According to HSE06 hybrid DFT, TiRa4Si3O12 (P1) has a cell volume per atom of 17.6 A^3/atom.
According to r²SCAN+rVV10, CdCa2As2 (Cmc2_1) has a cell volume per atom of 25.1 A^3/atom. Measurements on CdCa2As2 (Cmc21) find a volume of 25.44 Å³/atom (296 K, diffraction).
According to r2SCAN meta-GGA, cubic SnCa2 (Fm-3m) has a cell volume per atom of 35.8 A^3/atom.
At the r2SCAN meta-GGA level, ZnBaS2 (I-42d) shows a cell volume per atom of 24.9 A^3/atom.
At the r²SCAN+rVV10 level, RbK2As7 (P1) shows a cell volume per atom of 31.9 A^3/atom.
According to r2SCAN meta-GGA, HfCs2S3 (C2/m) has a cell volume per atom of 38.0 A^3/atom.
According to r2SCAN meta-GGA, Ba2OBr2 (Ibam) has a cell volume per atom of 31.8 A^3/atom.
At the r2SCAN meta-GGA level, VTc2Rh (Cmcm) shows a cell volume per atom of 13.9 A^3/atom.
According to r²SCAN+U, Co2Cs2O5 (Cmcm) has a cell volume per atom of 22.1 A^3/atom.
According to r2SCAN meta-GGA, AlPtTi (P-62m) has a cell volume per atom of 16.0 A^3/atom.
According to r²SCAN+rVV10, RhAgF6 (R-3) has a cell volume per atom of 12.8 A^3/atom.
According to r²SCAN+rVV10, UGeTe (I4/mmm) has a cell volume per atom of 25.1 A^3/atom. In experiments on it, the volume is 24.73 Å³/atom (diffraction).
According to r2SCAN meta-GGA, Mn2Bi2Tl3F13 (P1) has a cell volume per atom of 17.8 A^3/atom.
According to r²SCAN+rVV10, Na2Se (Cmce) has a cell volume per atom of 24.4 A^3/atom. In the lab, Na2Se (Fm-3m) shows a volume of 26.31 Å³/atom (diffraction).
According to r²SCAN+rVV10, Tl2TiBr6 (I4/m) has a cell volume per atom of 29.7 A^3/atom.
At the r²SCAN+D4 level, As2O3 (P1) shows a cell volume per atom of 16.9 A^3/atom. As measured, As2O3 (P21/c) has a volume of 15.41 Å³/atom (diffraction).